DFT results

formula, space group, system, theory, remark, result, experiment
UB4, "P4/mbm, No. 127", -, RPBE, -, a-axis lattice constant 7.076 Å; lattice constant c 3.983 Å, "a = 7.075, c = 3.979 Å (UB4 type, X-ray diffraction)"
Ca2Mg5Si8O22(OH)2, "C2/m, No. 12", -, revPBE+D3, -, static dielectric constant κ 6.9, "static permittivity = 8 (tremolite, 298 K)"
NaB15, Imma, -, PBE0, -, V/N 7.8 Å3/atom, volume = 7.92 Å³/atom (diffraction)
NaMgF3, "Pnma, No. 62", -, SCAN, -, V/N 10.9 Å3/atom, "volume = 11.29 Å³/atom (300 K, diffraction)"
Na2Zn3(SeO3)4, "C2/c, No. 15", on the r2SCAN structure, CAM-B3LYP, -, calculated smallest direct gap 8.38 eV, -
CsCu2I3, Cmcm, -, SCAN, -, V/N 35.1 Å3/atom, volume = 35.30 Å³/atom (diffraction)
SrGeO3, Pm-3m, -, r2SCAN meta-GGA, -, isotropic transverse contraction ratio 0.213; elastic stiffness coefficient c11 336 GPa; elastic stiffness coefficient c12 120 GPa; elastic stiffness coefficient c13 120 GPa; elastic stiffness coefficient c33 336 GPa; elastic stiffness coefficient c44 159 GPa, -
C40 VSi2, P6422, -, r²SCAN0, -, spin magnetic moment of V 0.32 μB, -
Tl3AsSe3, R3m, -, B3LYP, it relaxed far from the starting structure, V/N 36.7 Å3/atom, volume = 28.50 Å³/atom (diffraction)
LiBa4Ga5Se12, "P-42_1c, No. 114", -, r2SCAN meta-GGA, -, atomisation energy per atom 3.91 eV atom⁻¹, -
ZnTe, -, on the r2SCAN+rVV10 structure, r²SCAN+rVV10 with independent particles and r²SCAN+rVV10's gap, at long wavelengths, refr. index 2.85; birefringence 0.000, "refractive index = 3.1 (300 K, near band gap, long-wavelength side)"
tetragonal WSi2, I4/mmm, -, vdW-DF2, -, elastic stiffness coefficient c33 438 GPa; elastic stiffness coefficient c44 165 GPa; elastic stiffness coefficient c66 168 GPa, "C33 = 552.3 GPa, C44 = 211.6 GPa, C66 = 217.5 GPa"
AlB2-type MgB2, P6/mmm, -, r²SCAN+rVV10, -, bulk modulus K 154 GPa, "bulk modulus = 143.9 GPa (ceramic, resonant ultrasound spectroscopy)"
sursassite Mn2Al3Si3O11(OH)3, -, -, r²SCAN+U, -, bulk modulus K 143 GPa, -
Mg2Si, Fm-3m, -, r²SCAN+D3, "of the electrons alone, at long wavelengths", refr. index 3.55; birefringence 0.000, refractive index = 3.65
Cr5Ge3, "I4/mcm, No. 140", -, DFT (PBE), -, enthalpy of formation 0.02 eV atom⁻¹, -
Fe2SiO4, Pnma, -, rVV10, in its own antiferromagnetic order, total magnetic moment per atom 0.00 μ_B/atom, -
L21 Co2TiAl, -, -, vdW-DF-cx, -, spin magnetic moment of Co 0.58 μB, ordered moment = 0.35 μB (for Co)
CsCl-type TlBr, -, -, r²SCAN0, -, electronic dielectric constant 5.00, electronic permittivity = 5.4 (square of refractive index)
rock-salt CoO, Fm-3m, -, r²SCANh, -, TO phonon wavenumber at the Brillouin zone centre 358 cm⁻¹, zone-centre TO phonon = 349 cm⁻¹ (infrared)
Sm4GaSbS9, Aea2, -, r²SCANh, 4f levels left out, calculated smallest direct gap 3.18 eV, band gap = 2.23 eV (orthorhombic)
inverse spinel CoFe2O4, "Imma, No. 74", -, HSE06+D3, D3 may have made this false, calculated band-gap energy 2.00 eV, -
Ba2TiO4, "P2_1/c, No. 14", -, LAK, -, a-axis lattice constant 6.224 Å; unit cell dimension b 7.745 Å; lattice constant c 11.983 Å; crystallographic angle β 117.54 °, -
FeSi-type CoSi, -, -, BEEF-vdW, -, total magnetic moment per atom 0.00 μ_B/atom, -
HgCl, "I4/mmm, No. 139", -, HSEsol, -, calculated smallest direct gap 4.14 eV, -
beta-AgI, P63mc, -, AM05, -, V/N 34.4 Å3/atom, volume = 34.03 Å³/atom (diffraction)
tetragonal TlInSe2, "I4/mcm, No. 140", -, r²SCAN0, -, modulus of elasticity in shear (isotropic) 14.7 GPa; Young's modulus (isotropic average) 37.8 GPa; isotropic transverse contraction ratio 0.280; elastic stiffness coefficient c11 44.7 GPa; elastic stiffness coefficient c12 16.4 GPa; elastic stiffness coefficient c13 14.6 GPa, "C11 = 42.11 GPa (single crystal, ultrasonic pulse-echo overlap), C12 = 12.59 GPa (single crystal, ultrasonic pulse-echo overlap), C13 = 8.93 GPa (single crystal, ultrasonic pulse-echo overlap)"
defect chalcopyrite HgGa2S4, -, on the r2SCAN structure, QSGW, -, calculated band-gap energy 3.44 eV, "band gap = 2.84 eV (300 K, same data interpreted as direct gap, unpolarized, optical measurements)"
Be2C, Fm-3m, -, optB86b-vdW, -, V/N 6.7 Å3/atom, volume = 6.77 Å³/atom (diffraction)
Lu5In3, P63/mcm, -, AM05, -, V/N 26.1 Å3/atom, -
La4Cu6MnS10, "P-1, No. 2", on the r2SCAN structure, r²SCAN0, -, calculated smallest direct gap 3.41 eV, -
LaTe3, "Cmcm, No. 63", -, BLYP, it relaxed far from the starting structure, enthalpy of formation -1.06 eV atom⁻¹, -